Computed values

HSE06 run on Cu3Au-type TiZn₃ finished: computed band gap E_g = 0.0 eV
PBEsol+DMFT run on MgLa₂CoCd (space group P4/mmm, #123) finished: largest screened d-shell local moment in the paramagnetic phase = 0.076 μ_B, largest instantaneous d-shell magnetic moment = 1.337 μ_B, mass enhancement m*/m = 1.058
MACE-MPA-0 (machine-learned potential) run on K₂InCuCl₆ (space group Fm-3m, #225) finished: heat of formation = -1.4 eV/atom
LDA+SOC run on NbRuCoAl (space group F-43m, #216) finished: average DOS within approximately ±0.4 eV of the Fermi level = 0.783 states/eV per atom, maximum local spin moment = 0.601 μ_B, maximum absolute site-resolved orbital moment m_orb = 0.016 μ_B
HSE06 run on cadmoselite (cadmium selenide) finished: V/N = 29 Å³/atom [measured: volume 28.05 Å³/atom (diffraction)]
MACE-MPA-0+D3(BJ) (machine-learned potential) run on RbHSO₃ (space group P-1, #2) finished: heat of formation = -1.7 eV/atom
PET-MAD-S 1.6 (machine-learned potential) run on BaLiAs (space group Cmcm, #63) finished: B_0 = 29 GPa
PBEsol run on KAlO2 (space group P63/mmc) finished: V/N = 11 Å³/atom [measured: KAlO2 (Pbca): volume 14.35 Å³/atom (diffraction)]
PBEsol run on Ta₂Nb₂FePt (space group Cmmm, #65), 2:2 superlattice finished: Debye temperature (elastic) = 291.0 K
PET-OMat-S (machine-learned potential) run on Hf₂Ti₂In₂AlGa (space group Pmm2, #25), 1:1 superlattice finished: heat of formation = -0.3 eV/atom
r2SCAN run on NaCuMnTe₂ (space group P3m1, #156) finished: hole conductivity effective mass (directional harmonic mean) = 0.365 m_0, maximum local spin moment = 4.331 μ_B
LDA+SOC run on AuSn₂ (space group Fm-3m, #225) finished: average DOS within approximately ±0.4 eV of the Fermi level = 0.480 states/eV per atom
r2SCAN+rVV10 run on TaNb3Co4 (space group I4mm) finished: V/N = 14 Å³/atom
SCAN+rVV10 run on NiPtAl4 (space group P4/mmm), 1 + 1 superlattice finished: V/N = 16 Å³/atom
PBEsol run on Al₂Te₃ (aluminum telluride) (space group I4₁md, #109) finished: strong-absorption onset (α = 10 μm⁻¹) = 2.677 eV, reflectance at 589 nm = 28.61 %, n(589 nm) = 3.298, extinction coefficient k at 589 nm = 0.074, n(193 nm) = 1.301, extinction coefficient k at 193 nm = 2.241
PBEsol run on BaSrCaMgCd₂Sb₂As₂ (space group Cm, #8), 1:1 superlattice finished: heat of formation = -0.8 eV/atom
PET-OMat-S (machine-learned potential) run on TaNbMo₂C₂ (space group P3m1, #156) finished: heat of formation = -0.4 eV/atom
HSE06 run on chalcopyrite magnesium silicon phosphide finished: hole conductivity effective mass (directional harmonic mean) = 0.356 m_0
PBEsol run on La₂Co₂Si₃Ge₃ (space group Pmm2, #25), 1:1 superlattice finished: average DOS within approximately ±0.4 eV of the Fermi level = 0.370 states/eV per atom
PET-OMat-S (machine-learned potential) run on Hf4Ga2BC (space group R3m), 1 + 1 superlattice finished: shear modulus (VRH average) = 67.43 GPa, aggregate Young's modulus Y (VRH) = 170.0 GPa, C11 = 217.8 GPa, C12 = 77.22 GPa, C13 = 71.06 GPa, C33 = 192.7 GPa
PBEsol run on Cu₃In (space group Pmmn, #59) finished: V/N = 14 Å³/atom
rSCAN run on VPdPt (space group Pmmm), 1 + 1 superlattice finished: average DOS within approximately ±0.4 eV of the Fermi level = 0.740 states/eV per atom
r2SCAN run on hexagonal Ni₃Sn finished: average DOS within approximately ±0.4 eV of the Fermi level = 0.786 states/eV per atom
r2SCAN+rVV10 run on BaNiS₃ (space group P6₃/mmc, #194) (remark: doubtful: the average over energy may be far from the value at the Fermi level itself, and can even change the other way) finished: average DOS within approximately ±0.4 eV of the Fermi level = 0.362 states/eV per atom
EAM (force field) run on MoPt₂ (space group I4/mmm, #139) finished: B_0 = 214 GPa
r2SCAN run on L21 MnCo₂Ge finished: magnetization M = 1.3 Bohr magnetons per atom [measured: saturation moment per atom 1.27 μB (low temperature compared to Tc, SQUID magnetometry)]
HSEsol run on TaNbTe₄ (space group P3m1, #156), 4:4 superlattice finished: computed band gap E_g = 0.0 eV
r2SCAN run on Sc₃TiNiPt (space group P4/mmm, #123), 1:1 superlattice (remark: doubtful: the cell isn't fully relaxed) finished: heat of formation = -0.6 eV/atom
r2SCAN run on RhSnPb (space group Pba2, #32), 2:2 superlattice finished: computed band gap E_g = 0.0 eV
TASK run on Sb₂S₂Te, two-dimensional structure finished: computed minimum direct band gap = 1.712 eV
PBEsol+D3(BJ) run on SiS₂ (silicon disulfide), two-dimensional structure finished: heat of formation = -0.7 eV/atom
PBEsol run on CdSnSe (space group Cmme) finished: reflectance at 589 nm = 67.85 %, n(589 nm) = 3.861, extinction coefficient k at 589 nm = 4.941, n(193 nm) = 0.731, extinction coefficient k at 193 nm = 1.579